Computed values

compound; space group; case; method; remark; theoretical bandgap energy [eV]; measured
MgCu4P2 (magnesium copper phosphide); -; (001) slab, thickness: approx. 9 Å, indexing: ordered cell, substitution: Hg for outermost Mg; r2SCAN meta-GGA; -; 0.00; -
intermetallic CoPt3Ni3 (11-20) surface; R3m; 4.0 Å thick film; PBEsol+DMFT; -; 0.00; -
intermetallic Ca2Zn3Al; Cm; -; optB86b-vdW; -; 0.00; -
YCo2BGe (100) surface; I4mm; 5.6 Å thick film; HSE06 hybrid DFT; -; 0.00; -
SrCaS4 (strontium calcium sulfide); P4/nbm; -; vdW-DF-cx; -; 1.03; -
intermetallic BaNi3 (11-20) surface; R-3m; 12.2 Å thick film; HSE06 hybrid DFT; -; 0.00; -
GeS; P63mc; sheet, 2 layers; HSE06 hybrid DFT; -; 1.77; GeS (Pnma): band gap = 1.6 eV (nanostructure, 60 layers, absorption edge)
SrFeO2Cl; C2/m; -; HSE12s; not the ground state; 3.75; -
intermetallic Au4AgSn (100) surface; C2/m; 9.6 Å thick film; HSE06 hybrid DFT; -; 0.00; -
intermetallic Y8FeGa2 (110) surface; C2/m; 14.3 Å thick film; SG4; -; 0.00; -
CdHg2STe2 (100) surface; Imm2; 8.9 Å thick film; HSE06 hybrid DFT; -; 1.21; -
Au10ZnAgSb2 (gold zinc silver antimonide); I4/mmm; -; OFR2; -; 0.00; -
CaMg3O12 (calcium magnesium oxide); C2; -; HSE06 hybrid DFT; -; 5.34; -
intermetallic Y5CuGa4 (110) surface; P4/mmm; 4.9 Å thick film; HSE06 hybrid DFT; -; 0.00; -
NaAuI3; C2/m; (010) surface, 8.1 Å film; HSE06 hybrid DFT; -; 1.83; -
Ba2Nb2O7 (barium niobium oxide); C2/m; -; DFT (PBEsol); -; 4.35; -